Simulation summary

compound & symmetry & functional & result & experiment \\
\hline
rhombohedral RbGeBr3 & R3m, No. 160 & r²SCAN+rVV10 & volume 33.7 Å³ per atom & RbGeBr3 (Pna21): volume 34.80 Å³/atom (diffraction) \\
tetragonal LaCuBiSb(001) & P4/nmm, No. 129 & learned potential, on a structure that it relaxed and DFT didn't & adsorption energy of H by a learned potential, on a structure that it relaxed and DFT didn't -0.18 eV; adsorption energy of CH3 by a learned potential, on a structure that it relaxed and DFT didn't 0.49 eV; adsorption energy of H less that of CH3 by a learned potential, on a structure that it relaxed and DFT didn't -0.67 eV & - \\